DD-r²SCANH predicts that Sr2InO3H in I4mm has a computed E_gap of 5.21 eV.
optB88-vdW gives CsLiGeF6 in P312 (+3% biaxial strain in the (0001) plane) a total energy per atom referenced to zero strain of 4.864 meV/atom and a ⟨σ_∥⟩ (tension positive) of 1.484 GPa.
EAM (force field) predicts that TiNiCuAl in F-43m (+1% (001) biaxial strain, out-of-plane dimension fixed) has a minimum optical phonon frequency ω_min at the Γ point (imaginary modes negative) of 154.7 cm-1.
r2SCAN gives titanium dioxide-II (uniaxial strain ∥ [010]: -1.2%) a static dielectric constant ε_0 of 65.4. Experiment gives unstrained TiO2 (rutile, P42/mnm) a static permittivity of 100 (static).
MACE-MPA-0 (machine-learned potential) gives Zn2Cd2OTe3 in C2 a volume per atom of 26.8 Å3/atom.
LDA predicts that CaZn2GaAl in Imm2 has an E_f of -0.38 eV per atom.
PET-MAD-S 1.6 (machine-learned potential) gives La2Zn2AsSbO2 in P4mm a minimum optical phonon frequency ω_min at the Γ point (imaginary modes negative) of 55.11 cm-1, an isotropic average of the lattice thermal conductivity tensor at 300 K of 3.560 W/mK, a lattice thermal conductivity perpendicular to the c axis at 300 K of 4.734 W/mK, a κ_L,c(300 K) of 1.212 W/mK and a mean κ_lat of the monoisotopic crystal at T = 300 K of 3.577 W/mK.
PET-OMat-S (machine-learned potential) gives Ta3V2CN4 in P-6m2 (remark: without LO-TO splitting) a highest phonon wavenumber at q = 0 (without LO–TO splitting) of 673 cm-1.
SevenNet-l3i5 (machine-learned potential) predicts that LaTiPt2Zn in I-4m2 has an incompressibility of 108 GPa.
PBEsol gives WMoN in P2/m an electron-phonon coupling constant λ of 0.695 and a mean free path of electrons at 300 K of 3.550 nm.
PBEsol predicts that Cd3MgO4 in Pmmm has a computed E_gap of 0.00 eV.
PBEsol gives Cu3Sn in Pm-3m a density of states within about 0.4 eV of the Fermi energy of 0.295 states/eV per atom and a Γ-point frequency of the computational cell's topmost phonon branch of 221.8 cm-1.
r2SCAN predicts that MgCd2S3 in P-3m1 (biaxially strained by +4.5% in the (0001) plane) has a volume per atom of 20.5 Å3/atom.
LDA predicts that NiCu3 in Pm-3m has a minimum optical phonon frequency ω_min at the Γ point (imaginary modes negative) of 189.6 cm-1.
r2SCAN gives La2MnCo3Ge4 in C222 an average distance from Co to its 4 nearest neighbors of 2.388 Å.
r2SCAN predicts that rhombohedral aluminum carbide (biaxially strained by +1.5% in the (11-20) plane) has a volume per atom of 11.7 Å3/atom. Experiment gives unstrained Al4C3 (R-3m) a volume of 11.42 Å³/atom (diffraction).
LDA gives TiHfNiAu in P4mm an E_f of -0.42 eV per atom.
HSE06 predicts that YCr2GeSi in I4mm (remark: not the ground state; doubtful) has a volume per atom of 18.1 Å3/atom.
PBEsol gives InGa2BP3Sb in Amm2 a Vickers hardness (empirical model) of 7.289 GPa, a longitudinal wave velocity of the polycrystalline aggregate of 5.485 km/s, a shear sound speed (polycrystalline) of 3.174 km/s and a Θ_D (elastic) of 381.5 K.
r²SCAN+rVV10 gives Hf3Sn2SSe9 in P3m1 a minimum optical phonon frequency ω_min at the Γ point (imaginary modes negative) of 11.47 cm-1.
LDA gives Ag2TiInO4 in C2/m (on the lattice of Ag2CrInO4) a magnetization M of 0.00 Bohr magnetons per atom.
SOGGA predicts that Fr2MgH4 in I4/mmm has a minimum optical phonon frequency ω_min at the Γ point (imaginary modes negative) of 49.84 cm-1, an average high-frequency dielectric constant of 4.359, an isotropically averaged refractive index n(λ → ∞) of 2.088 and a birefringence Δn (n_e − n_o) of -0.080.
r2SCAN gives CoPt in P4/nmm (using the RuPt cell parameters) (remark: without LO-TO splitting) a highest phonon wavenumber at q = 0 (without LO–TO splitting) of 204 cm-1.
PET-OMAD-S (machine-learned potential) gives Ca2WO5 in C2 a minimum optical phonon frequency ω_min at the Γ point (imaginary modes negative) of 149.5 cm-1.